Computed values

As measured, MnGeO3 (Pbca) has a volume of 12.20 Å³/atom (diffraction). At the SevenNet-l3i5 (machine-learned potential) level, ilmenite-type manganese metagermanate shows a volume per atom of 11 Å³ per atom.
When unstrained MnSe (P63mc) is measured, the volume is 24.70 Å³/atom (diffraction). At the LDA level, manganese selenide (Pmc21, no. 26) (uniaxial [100] strain of -1%) shows a volume per atom of 21 Å³ per atom.
Measurements on LiNbO3 (R3c) find a volume of 10.62 Å³/atom (293 K, diffraction). According to MACE-MPA-0 (machine-learned potential), ferroelectric lithium niobate has a volume per atom of 11 Å³ per atom.
According to r2SCAN, Au3TaS2Te2 (Cmm2, no. 35) (-2.4% (010) biaxial strain) has a volume per atom of 27 Å³ per atom.
Measurements on unstrained LaAlO3 (Pm-3m) find a volume of 11.11 Å³/atom (diffraction). At the SCAN level, cubic perovskite lanthanum aluminate (uniaxial [111] strain of -0.8%) shows a volume per atom of 11 Å³ per atom.
According to r2SCAN+D4, LiBiO3 (R-3) has a volume per atom of 12 Å³ per atom.
At the PBE level, Na5Sr2As3 (I4/mmm, no. 139) shows a volume per atom of 29 Å³ per atom.
At the MACE-MPA-0 (machine-learned potential) level, Nb2AsP3 (Cm) shows a volume per atom of 16 Å³ per atom.
According to r2SCAN, PdNiSi (P3m1) (+0.5% uniaxial strain along [1-100]) (remark: doubtful: it relaxed to a cell whose proportions differ from the given one's by over 8%) has a volume per atom of 13 Å³ per atom.
In the lab, unstrained TiN (Fm-3m) shows a volume of 9.51 Å³/atom (diffraction). According to GFN1-xTB (tight binding), osbornite (titanium nitride) (uniaxial [111] strain of +1.5%) has a volume per atom of 9 Å³ per atom.
According to EAM (force field), Co5Pd2 (C2/m, no. 12) (+3% (100) biaxial strain) has a volume per atom of 13 Å³ per atom.
Measurements on unstrained PdSe (P42/mbc) find a volume of 19.50 Å³/atom (153 K, diffraction). According to PET-OMAD-S (machine-learned potential), palladium(II) selenide (P42/m, no. 84) (+3% (001) biaxial strain) has a volume per atom of 20 Å³ per atom.
As measured, unstrained Zn3P2O8 (C2/c) has a volume of 12.80 Å³/atom (diffraction). At the PET-OMat-S (machine-learned potential) level, Zn3P2O8 (C2/c, no. 15) (uniaxial [010] strain of +2.4%) shows a volume per atom of 14 Å³ per atom.
At the PBEsol level, Zr3CN (R-3, no. 148) (-1% (0001) biaxial strain) shows a volume per atom of 14 Å³ per atom.
According to RPBE, GaMn (Pm-3m, no. 221) (remark: not the ground state) has a volume per atom of 16 Å³ per atom.
Measurements on RbNbO3 (P-1) find a volume of 17.24 Å³/atom (diffraction). According to r2SCAN+rVV10, RbNbO3 (Pm-3m) has a volume per atom of 13 Å³ per atom.